KTaO2(TeO3) (P21/m) | DFT-r2SCAN | mean atomic volume: 16.6 Å³ per atom
alpha-sodium trioxovanadate(V) | r2SCAN+U | mean atomic volume: 13.8 Å³ per atom; vs experiment: NaVO3 (Cc): volume 13.74 Å³/atom (diffraction)
BiCrO3 (Pnma) | r2SCAN+U | mean atomic volume: 12.3 Å³ per atom; vs experiment: BiCrO3 (C2/c): volume 11.78 Å³/atom (7 K, diffraction)
Sr2CaWO6 (strontium calcium tungsten oxide) (R3m) | DFT-r2SCAN | mean atomic volume: 14.2 Å³ per atom; vs experiment: Sr2CaWO6 (P21/c): volume 13.84 Å³/atom (293 K, diffraction)